Simulation summary

* Ba2 H2 S1 (space group No. 164), external pressure of 1.5 GPa: PBEsol static permittivity 10.4
* Nb1 O3 Rb1 (space group No. 160), same cell size and shape as KNbO3: PBEsol static permittivity 44.1; vs experimental value: unstrained Nb1 O3 Rb1 (Amm2): static permittivity 76 (powder, 200 K, dielectric measurement)